{"formula": "tetragonal BiCa2K2As", "sg": "#99", "xc": "DFT (PBEsol)", "remark": "without LO-TO splitting", "highest zone-center phonon [cm⁻¹]": 208}
{"formula": "rhombohedral Al2Ga2BN5", "sg": "#160", "xc": "r2SCAN+rVV10", "calculated band gap [eV]": 3.09}
{"formula": "Co2Fe7", "sg": "P-31m", "xc": "DFT (r2SCAN)", "density of states within about 0.2 eV of the Fermi level [states/eV per atom]": 1.521}
{"formula": "trigonal YLiS2", "sg": "#164", "xc": "SOGGA", "volume [Å³ per atom]": 19.7}
{"formula": "orthorhombic Au2KPSe4", "sg": "#23", "case": "at 1.5 GPa", "xc": "DFT (PBEsol)", "remark": "without LO-TO splitting", "highest zone-center phonon [cm⁻¹]": 411}
{"formula": "Ni2Cu2Al", "sg": "I4/mmm", "case": "-2% biaxial strain in the (001) plane", "xc": "r2SCAN+rVV10", "volume [Å³ per atom]": 11.2}
{"formula": "PtFe2Ni", "sg": "R-3m", "xc": "DFT (PBEsol)", "elastic constant C12 [GPa]": 152.7, "elastic constant C13 [GPa]": 131.3, "elastic constant C33 [GPa]": 389.4, "elastic constant C44 [GPa]": 76.42, "largest spin moment on one atom [μB]": 2.727, "Poisson's ratio (Hill average)": 0.309}
{"formula": "orthorhombic NiSi", "sg": "#59", "case": "+2.25% shear deformation between [001] and [010]", "measured": "NiSi (Pnma): highest zone-centre phonon 398 cm⁻¹ (film, Raman scattering at room temperature)", "xc": "DFT (PBEsol)", "remark": "without LO-TO splitting", "highest zone-center phonon [cm⁻¹]": 418}
{"formula": "tetragonal AgCoTi4", "sg": "#123", "xc": "SevenNet-l3i5 (machine-learned potential)", "formation energy [eV per atom]": -0.23}
{"formula": "trigonal Al2In2NSb3", "sg": "#156", "xc": "AM05", "volume [Å³ per atom]": 27.0}
{"formula": "AuVS2", "sg": "R-3m", "xc": "SevenNet-l3i5 (machine-learned potential)", "remark": "without LO-TO splitting", "highest zone-center phonon [cm⁻¹]": 373}
{"formula": "Zr4Rh4Bi3Sb", "sg": "P-43m", "xc": "DFT (r2SCAN)", "remark": "doubtful", "mean electronic relative permittivity": 16.68, "long-wavelength refractive index (mean over directions)": 4.084}
{"formula": "monoclinic Ga2In3Sc3N8", "sg": "#10", "case": "under biaxial strain of +1.2% in the (010) plane", "xc": "DFT (r2SCAN)", "volume [Å³ per atom]": 11.6}
{"formula": "tetragonal SnHgAg2S4", "sg": "#121", "xc": "B1WC", "volume [Å³ per atom]": 23.9}
{"formula": "rhombohedral Au3LiNa2C6", "sg": "#155", "xc": "DFT (r2SCAN)", "density [g/cm³]": 5.123, "mean distance to the nearest neighbour [Å]": 1.735, "lattice constant a [Å]": 7.193, "lattice constant c [Å]": 15.54, "mean distance from Li to its 6 nearest neighbours [Å]": 2.287, "mean distance from Na to its 6 nearest neighbours [Å]": 2.592}
{"formula": "rhombohedral Ni3IrHf2", "sg": "#166", "xc": "DFT (PBEsol)", "lowest optical phonon at the zone centre (negative if imaginary) [cm⁻¹]": 41.75, "resistivity from phonons at 300 K (in the basal plane) [μΩ cm]": 60.55, "resistivity from phonons at 300 K (along c) [μΩ cm]": 61.52, "electron-phonon coupling constant λ": 0.638, "electrons' mean free path at 300 K [nm]": 2.194}
{"formula": "CsSnH", "sg": "Ama2", "xc": "DFT (r2SCAN)", "hole mass (harmonic mean over directions) [m_e]": 1.927, "shear modulus (Hill average) [GPa]": 5.74, "Young's modulus (Hill average) [GPa]": 14.99, "Poisson's ratio (Hill average)": 0.305, "longitudinal speed of sound in a polycrystal [km/s]": 2.246}
{"formula": "Ba2ZrTiN4", "sg": "P4mm", "xc": "PBEsol+DMFT", "largest lasting moment of a d shell in the paramagnet [μB]": 0.033, "largest instantaneous moment of a d shell [μB]": 1.372}
{"formula": "cubic InPdHfMg", "sg": "#216", "xc": "OFR2", "remark": "doubtful", "mean Fermi velocity [10⁵ m/s]": 5.944}
{"formula": "In2Ga2TeS5", "sg": "Cm", "xc": "BEEF-vdW", "calculated band gap [eV]": 0.89}
{"formula": "orthorhombic ZrBi2O5", "sg": "#36", "xc": "DFT (PBEsol)", "formation energy [eV per atom]": -1.99}
{"formula": "RhCu2In", "sg": "Cmmm", "xc": "optPBE-vdW", "density of states within about 0.4 eV of the Fermi level [states/eV per atom]": 0.302}
{"formula": "tetragonal GaInAsSb", "sg": "#99", "case": "under biaxial strain of +1.5% in the (001) plane, other dimensions fixed", "xc": "DFT (r2SCAN)", "density of states within about 0.2 eV of the Fermi level [states/eV per atom]": 0.348, "mean Fermi velocity [10⁵ m/s]": 8.301, "Drude plasma energy (mean over directions) [eV]": 5.252, "Drude plasma energy (in the basal plane) [eV]": 6.280, "Drude plasma energy (along c) [eV]": 1.967, "resistivity times mean free path, ρλ (mean over directions) [10⁻¹⁶ Ω m²]": 17.04}
{"formula": "Ba4SeTe3", "sg": "Cmmm", "case": "+0.8% biaxial strain in the (001) plane", "xc": "DFT (PBEsol)", "volume [Å³ per atom]": 40.5}